First-principles data

ordered Hg$_{0.5}$Cd$_{0.5}$O (C2/m) was studied in HSE06, where its calculated direct band gap equals 1.99 eV and its calculated energy gap including spin-orbit interaction equals 2.00 eV.
Ga$_{3}$Sc$_{2}$La$_{3}$O$_{12}$ (Ia-3d) was studied in r2SCAN, where its ρ$_{calc}$ equals 5.67 g/cm³, its decomposition energy (negative if stable) equals -36 meV/atom and its cohesion energy equals 6.35 eV atom⁻¹.
Within r2SCAN, MgAg2In (Fm-3m) is found to have a twice the first moment of the Eliashberg function α²F(ω) of 48.1 meV² and an ω$_{log}$ (r2SCAN, with any SOC correction) of 8.0 meV.
HoCo2Si2 (I4/mmm) was studied in r²SCAN+rVV10, where its intermediate principal plasma energy normalized to the largest equals 0.68, its α$_{sol}$ (flat surface) equals 45 %, its visible light transmittance of a film 10 nm thick equals 38 %, its plasmonic figure of merit −ε′/ε″ at 633 nm equals 0.20, its reflectance R at λ = 633 nm equals 50 % and its reflectance difference between polarizations at 633 nm equals 26 points.
Within r2SCAN, the Co$_{4}$Fe$_{3}$(112) surface (I4/mmm) is found to have a surface energy of 2.88 J m-2.
Within r2SCAN, AuNaGe$_{3}$ (I4mm) is found to have a ρ$_{calc}$ of 7.00 g/cm³, a decomposition energy (negative if stable) of 125 meV/atom, a cohesion energy of 3.30 eV atom⁻¹ and a DOS at E$_{F}$ of 0.31 per eV per atom.
Within r2SCAN, the (130) surface of Ti3ZnO (Cmcm) is found to have a surface energy of 1.83 J m-2.
GeTe$_{2}$O$_{6}$ (P2$_{1}$/c) (temperature: 300) was studied in PBEsol, where its c-axis lattice thermal conductivity at 300 K (BTE, PBEsol) equals 4.92 W m-1 K-1.
Within r2SCAN, SrMgAg2 (P63/mmc) is found to have a magnetization M of 0.00 Bohr magnetons per atom.
Ti$_{2}$CN (R-3m) was studied in r2SCAN, where its TD-DFT optical penetration depth δ$_{p}$ at λ = 30.4 nm equals 11.5 nm, its TD-DFT optical penetration depth δ$_{p}$ at λ = 58.4 nm equals 5.5 nm, its 30.4 nm reflectivity calculated with time-dependent DFT equals 1.29 % and its 58.4 nm reflectivity calculated with time-dependent DFT equals 22.8 %.
LiHgPO4 (Pnma) was studied in r²SCANh, where its calculated band gap equals 3.06 eV.
orthorhombic ZnAs was studied in HSE06, where its κ$_{L}$ along a at 300 K (HSE06, BTE) equals 2.86 W m-1 K-1, its b-axis lattice thermal conductivity at 300 K (HSE06, phonon BTE) equals 3.28 W m-1 K-1, its κ$_{L}$,c (300 K, BTE, HSE06) equals 3.45 W m-1 K-1, its phonon mean free path at 50% cumulative lattice thermal conductivity at 300 K (BTE, HSE06) equals 82.4 nm, its κ$_{L}$,avg (300 K, isotopically pure, BTE, HSE06) equals 3.21 W m-1 K-1 and its four-phonon scattering fraction for heat-carrying phonons at 300 K (BTE, HSE06) equals 9.0 %. Measurements on it find a thermal conductivity of 2 W/(m K) (295 K, total conductivity measured at 2-400 K).
TaHfN (P4/nmm) was studied in r2SCAN, where its magnetization M equals 0.00 Bohr magnetons per atom.
Within HSE06, AlGd$_{3}$O$_{6}$ (Cmc2$_{1}$) is found to have a phonon mean free path at 50% cumulative lattice thermal conductivity at 300 K (BTE, HSE06) of 46.3 nm and a four-phonon scattering fraction for heat-carrying phonons at 300 K (BTE, HSE06) of 7.1 %.
Within r²SCAN+rVV10, Cu2HgSiTe3Se (Cm) is found to have a r2SCAN phonon thermal conductivity in the a direction at 300 K from Boltzmann transport theory of 1.95 W m-1 K-1, a r2SCAN lattice thermal conductivity κ$_{L}$ in the b direction at 300 K from the phonon Boltzmann equation of 1.98 W m-1 K-1, a c-axis phonon thermal conductivity κ$_{ph}$ at T = 300 K (Boltzmann transport equation, r²SCAN meta-GGA) of 1.77 W m-1 K-1, a κ-weighted median phonon MFP (r2SCAN, BTE, 300 K) of 91.3 nm, a lattice contribution to the thermal conductivity at 300 K (directional average, single isotope per element, r2SCAN + BTE) of 1.87 W m-1 K-1 and a four-phonon contribution to the total scattering rate of heat-carrying phonons at 300 K (BTE, r2SCAN) of 21.0 %.
Al$_{3}$Pd$_{2}$Y$_{5}$ (Cmcm) was studied in r2SCAN, where its ρ(300 K) equals 127.7 μΩ·cm.
Cu$_{3}$PSe$_{2}$S$_{2}$ (Pmn2$_{1}$) was studied in r2SCAN, where its ρ$_{calc}$ equals 4.94 g/cm³, its decomposition energy (negative if stable) equals 19 meV/atom and its cohesion energy equals 3.52 eV atom⁻¹.
Within r2SCAN, ZnCa$_{2}$N$_{2}$ (I4/mmm) is found to have a r2SCAN phonon thermal conductivity in the a direction at 300 K from Boltzmann transport theory of 10.66 W m-1 K-1, a r2SCAN lattice thermal conductivity κ$_{L}$ in the b direction at 300 K from the phonon Boltzmann equation of 10.66 W m-1 K-1, a c-axis phonon thermal conductivity κ$_{ph}$ at T = 300 K (Boltzmann transport equation, r²SCAN meta-GGA) of 14.93 W m-1 K-1, a κ-weighted median phonon MFP (r2SCAN, BTE, 300 K) of 28.5 nm, a lattice contribution to the thermal conductivity at 300 K (directional average, single isotope per element, r2SCAN + BTE) of 12.94 W m-1 K-1 and a four-phonon contribution to the total scattering rate of heat-carrying phonons at 300 K (BTE, r2SCAN) of 6.0 %.
PtLuP (P-6m2) was studied in r2SCAN, where its magnetization M equals 0.00 Bohr magnetons per atom.
Na2GeS3 (P21/c) was studied in AMSET without the carriers' screening of phonons (r²SCAN's bands fitted to HSE06's, with spin-orbit coupling), where its fraction of electron scattering due to polar phonons in the pure crystal at 600 K equals 98 %, its thermoelectric power factor (PF) anisotropy ratio, best/worst axis, with electron doping optimised for the best axis (AMSET, T = 600 K) equals 1.7, its maximum n-type power factor along the best axis at 600 K (AMSET) equals 1.8 μW/(cm K²), its electron conductivity σ$_{n}$ at 600 K (10¹⁹ electrons/cm³, AMSET) equals 6 S/cm and its AMSET-calculated mobility at 600 K for an electron concentration of 10¹⁹ cm⁻³ equals 4 cm²/(V s).
ordered ZnSnSb$_{1.5}$P$_{0.5}$ (C2) was studied in r2SCAN, where its ΔH$_{f}$ equals -0.13 eV atom⁻¹.
Within r2SCAN, CeSr$_{2}$O$_{4}$ (Pbam) is found to have a r2SCAN phonon thermal conductivity in the a direction at 300 K from Boltzmann transport theory of 5.47 W m-1 K-1, a r2SCAN lattice thermal conductivity κ$_{L}$ in the b direction at 300 K from the phonon Boltzmann equation of 5.26 W m-1 K-1, a c-axis phonon thermal conductivity κ$_{ph}$ at T = 300 K (Boltzmann transport equation, r²SCAN meta-GGA) of 8.08 W m-1 K-1, a κ-weighted median phonon MFP (r2SCAN, BTE, 300 K) of 34.9 nm, a lattice contribution to the thermal conductivity at 300 K (directional average, single isotope per element, r2SCAN + BTE) of 6.29 W m-1 K-1 and a four-phonon contribution to the total scattering rate of heat-carrying phonons at 300 K (BTE, r2SCAN) of 6.0 %.
the Ga$_{3}$CuHf$_{2}$(111) surface (Cm) was studied in r²SCAN+rVV10, where its surface energy equals 1.83 J m-2.
Within G0W0@r²SCAN, with spin-orbit coupling where it matters, averaged at 300 K, over all directions, ordered BeTe$_{0.5}$Se$_{0.5}$ (I-42d) is found to have an average hole effective mass (G0W0) of 0.545 m₀.